First-principles data

crystal, symmetry, case, functional, atomic volume [Å³/atom], measured
Ta49As6Se17, Pm, -, r2SCAN+rVV10, 18.4, -
C4H, P-3m1, -, r2SCAN+rVV10, 5.9, -
Ga16PtNi7S32, C2/m, -, r2SCAN+U+rVV10, 19.7, -
Mg4Ti7N12, C2, -, r2SCAN meta-GGA, 10.0, -
Y11Ge10, I4/mmm, -, r2SCAN meta-GGA, 23.4, -
Ti8ScN11, P-1, -, r2SCAN meta-GGA, 10.5, -
Sc3SiB6, Cmcm, -, r2SCAN meta-GGA, 10.9, -
Al2O3, Imma, -, HSE06 hybrid DFT, 9.2, Al2O3 (R-3c): volume 8.50 Å³/atom (diffraction)
PdSb18Te9, P2/m, -, r2SCAN+rVV10, 31.2, -
ordered K0.5Na2.5As, Immm, -, r2SCAN+rVV10, 30.5, -
TiNi7Y7LiF40, P1, -, r2SCAN+U, 14.0, -
TlLi2NaP2O7, C2221, -, r2SCAN+rVV10, 12.7, -
LiScU2O4Cl8, C2, -, r2SCAN+rVV10, 23.2, -
YOCl, Pmmn, -, r2SCAN meta-GGA, 22.6, YOCl (P4/nmm): volume 16.75 Å³/atom (diffraction)
ReV7Ta7BiO40, Cm, -, r2SCANh, 16.2, -
Mg4CuO5, I4/m, -, r2SCAN+rVV10, 9.3, -
Mn6B2C, C2/m, -, r2SCAN meta-GGA, 10.3, -
ReCoN2, P-6, -, r2SCAN meta-GGA, 10.7, -
Zn12Cd6Mg11GeSe30, P1, -, HSEsol, 24.9, -
Pt4IrCo4, C2/m, -, r2SCAN meta-GGA, 13.5, -
Zr30In5CBi18, R-3m, -, r2SCAN meta-GGA, 22.9, -
Tl12Sr4Li, Im-3m, -, r2SCAN meta-GGA, 29.4, -
Pb3Zr6C4, R3m, -, r2SCAN meta-GGA, 17.9, -
Zr18Al13Y18N27, P-3m1, spin-restricted, r2SCAN meta-GGA, 15.2, -